formula  symmetry  measured  functional  mean atomic volume [Å3/atom]
PtIn2  Fm-3m  volume 21.48 Å³/atom (diffraction)  MACE-MPA-0 (machine-learned potential)  22.7